Formula & Space group & experimental value & Method & Bulk modulus [GPa] \\
\hline
Ba2La8Al2BiO3Te & Cmmm, #65 & - & r²SCAN+rVV10 & 58 \\
RbSrLa(PO4)2 & P6_4, #172 & - & PBEsol & 85 \\
Nd2MgNi2 & P4/mbm, #127 & - & r2SCAN & 65 \\
CoTi4(PO4)6 & R-3, #148 & - & r²SCAN+U & 119 \\
IrPt6Ge & Fm-3m & - & r2SCAN & 263 \\
BaPdSe & P213 & - & r2SCAN & 49 \\
Na2Dy2Cu4Sc2S9 & C2/m & - & r2SCAN & 62 \\
Zn3Ta4O13 & P-1, #2 & - & r2SCAN & 178 \\
Tl3NbS4 & Pnma, #62 & - & r²SCAN+rVV10 & 20 \\
YZrNi2 & Pmn2_1, #31 & - & r2SCAN & 109 \\
HfW2O6 & P2_1/c, #14 & - & r2SCAN & 274 \\
Ac4Be3O9 & P2_1, #4 & - & r2SCAN & 102 \\
Ac6AsS5 & P6_3/mmc, #194 & - & r2SCAN & 74 \\
BiInTe2 & Fd-3m, #227 & - & r²SCAN+rVV10 & 38 \\
CuZn2ScO4 & P-3m1, #164 & - & r²SCAN+rVV10 & 154 \\
TaW3Ir4 & Pmm2, #25 & - & r2SCAN & 339 \\
Co8TaSe18 & R-3m, #166 & - & r²SCAN+rVV10 & 55 \\
Hf26Ta4Mo2C19N13 & P4/mmm, #123 & - & r2SCAN & 267 \\
CuInTiS3 & Cmcm & - & r²SCAN+rVV10 & 46 \\
CsTi2Ir8Sb2 & P4/mmm & - & r2SCAN & 96 \\
TiTa2Au & P4/nmm, #129 & - & r2SCAN & 178 \\
GdAg12Cd11ZnGa11Te36 & Cm, #8 & - & r²SCAN+rVV10 & 45 \\
fergusonite-type neodymium orthotantalate & - & - & r2SCAN & 148 \\
trimagnesium diantimonide & P31m, #157 & Mg3Sb2 (trigonal CaAl2Si2-type, P-3m1): bulk modulus 38 GPa (300 K, equation of state fit to powder XRD) & PBEsol & 19 \\